Compound & Space group & Theory & Remark & Volume [A^3/atom] & experiment \\
\hline
C15 HfCo2 & Fd-3m & revPBE & - & 13.9 & volume 13.68 Å³/atom (diffraction) \\
MoSi2-type CuHf2 & - & r²SCAN+D3 & - & 18.2 & volume 18.64 Å³/atom (diffraction) \\
L12 FeNi3 & Pm-3m & vdW-DF-cx & - & 10.7 & volume 11.14 Å³/atom (diffraction) \\
Mn7SiO12 & I41/acd & PBE+D3 & D3 may have made this false & 10.5 & volume 10.38 Å³/atom (diffraction) \\
rock-salt RbBr & Fm-3m & r²SCAN & - & 41.5 & volume 40.65 Å³/atom (diffraction) \\
copper iron selenide (CuFeSe2) & #111 & r²SCAN0 & - & 22.7 & CuFeSe2 (P-42c): volume 21.12 Å³/atom (diffraction) \\
C54 TiSi2 & Fddd & PET-OMat (a learned potential that was trained on PBE), at its own relaxed structure and not DFT's & - & 14.1 & volume 14.14 Å³/atom (diffraction) \\
Li3BO3 & P21/c & r²SCAN+D3 & - & 8.4 & volume 8.74 Å³/atom (diffraction) \\
alpha-bismuth triborate & #5 & MS2 & - & 11.5 & volume 11.13 Å³/atom (diffraction) \\
Bi12SiO20 & I23 & r²SCAN+rVV10 & - & 15.5 & volume 15.63 Å³/atom (diffraction) \\
alpha-lithium nitride & - & AM05 & - & 10.9 & volume 11.36 Å³/atom (diffraction) \\
Cs & Im-3m & GGA-PBE & - & 116.7 & volume 110.45 Å³/atom (5 K, diffraction) \\